HSE06 run on ordered MgSe0.25Te0.75 (No. 121), +0.8% biaxial strain in the (001) plane finished: calculated lowest direct band-gap energy E_dir = 3.037 eV
DSH run on Cu2Bi2O2SSe (No. 99) finished: calculated lowest direct band-gap energy E_dir = 1.630 eV; vs measured: BiCuOS0.5Se0.5 (alloy, P4/nmm): band gap 0.89 eV (infrared diffuse reflectance)